Computed values

CrPd8 (#139) | HSE03 (remark: not the ground state) | magnetization M 0.20 μB/atom
GeSiN2O (#25), neutral V(O) (next to 2 Si), simulation box of 40 atoms | DFT-PBEsol | calculated largest energy gap near the Fermi level 3.372 eV | calculated energy separation between the highest filled and lowest empty states 3.372 eV
Sc6ZnGeN8 (P-42m), P substituting for N (next to 1 Ge and 3 Sc), 1 in 16 | hybrid DFT (HSE06) | calculated largest energy gap near the Fermi level 2.731 eV | calculated energy separation between the highest filled and lowest empty states 2.731 eV
Au5Cu2 (#15) | DFT (r2SCAN) | density of electronic states g(E) within roughly 0.4 eV on either side of the Fermi level 0.294 states/eV per atom
Pd4Cu3As (#139) | DFT (LDA) | density of electronic states g(E) within roughly 0.4 eV on either side of the Fermi level 0.412 states/eV per atom
CaY2Ag6 (#191) | DFT-PBEsol | elastic stiffness c33 71.30 GPa | elastic stiffness c44 23.55 GPa | Poisson's ratio (Voigt–Reuss–Hill average) 0.356 | polycrystalline longitudinal sound velocity 3.629 km s⁻¹ | S-wave velocity of the polycrystalline material 1.714 km s⁻¹ | θ_D^el 207.0 K
Cd4SnGeO8 (C2/m), neutral O vacancy (next to 3 Cd and 1 Sn), 28-atom cell | DFT (LDA) | calculated energy separation between the highest filled and lowest empty states 0.160 eV
ErPt (#62) | PET-OMat-S (machine-learned potential) | heat of formation -1.30 eV atom⁻¹ [lab value: formation enthalpy -237 kJ/mol (powder, direct synthesis calorimetry)]
Mo4As3P (Pm), neutral P vacancy, 32-atom cell, from the pure elements | hybrid DFT (HSE06) (remark: doubtful: it includes the strain energy of another functional's geometry) | E_f 3.98 eV
Sb6Se4Te5 (C2/m) | PBEsol+D3(BJ) (remark: doubtful: it includes the strain energy of another functional's geometry) | heat of formation -0.14 eV atom⁻¹
Sr2Ag(101) (#140), 10.5 Å slab | HSE12s | calculated energy band gap 0.00 eV
kesterite Cu2ZnSnS4, Rh(Zn), 1 out of 4 | hybrid DFT (HSE06) (remark: doubtful) | M_tot per cell 1 μB | largest local magnetic moment (spin contribution) 0.619 μB
In3Ga5TeSe7 (P3m1), neutral Ga vacancy (site 1 of 5), 48-atom cell, from the pure elements | PBEsol+D3(BJ) (remark: doubtful: it includes the strain energy of another functional's geometry) | E_f 3.16 eV
BaPbCl4 (#123) | optB88-vdW | θ_D^el 168.6 K
Re3SnS4Te4 (#160), neutral V(S) (next to 2 Re), simulation box of 24 atoms | AM05 | density of electronic states g(E) within roughly 0.4 eV on either side of the Fermi level 0.433 states/eV per atom
Mg4Zr4Pd7Pt (#8) | DFT (r2SCAN) | cell volume per atom 17.9 Å3/atom
Ti3MoSi4 (#36), neutral V(Mo), pure-element reservoirs, 32-atom supercell | DFT (r2SCAN) | E_f 1.73 eV
Zr2N2O(100) (#139), 10.0 Å slab | r2SCAN+rVV10 | surface energy γ 1.25 J/m²
LaScNiS3 (#11), neutral V(Ni), simulation box of 24 atoms | mBEEF (remark: doubtful) | M_tot per cell 0.329 μB | largest local magnetic moment (spin contribution) 0.148 μB
RaB2PbO6 (R-3), Si substituting for B, 1 in 8 | DFT (r2SCAN) | M_tot per cell 1 μB | largest local magnetic moment (spin contribution) 0.163 μB
YPtPdIn (F-43m) | hybrid DFT (HSE06) | density of electronic states g(E) within roughly 0.2 eV on either side of the Fermi level 0.399 states/eV per atom | average v_F 8.483 10⁵ m/s
Cs2K3CuBi2 (R3m) | hybrid DFT (HSE06) | energy relative to the composition-weighted average of Cs5CuBi2 and K5CuBi2 in their R-3m forms -10.89 meV per atom
CuGaBr4 (#5) | revM06 | absorption edge at α = 10 μm⁻¹ 5.837 eV | R(589 nm) 9.003 % | RI at 589 nm 1.857 | extinction coefficient at 589 nm 0.000 | RI at 193 nm 1.979 | extinction coefficient at 193 nm 0.420
wolframite-type InNbO4, Zr(In), 1 out of 4 | HISS | calculated largest energy gap near the Fermi level 4.578 eV | calculated energy separation between the highest filled and lowest empty states 0.676 eV | largest local magnetic moment (spin contribution) 0.493 μB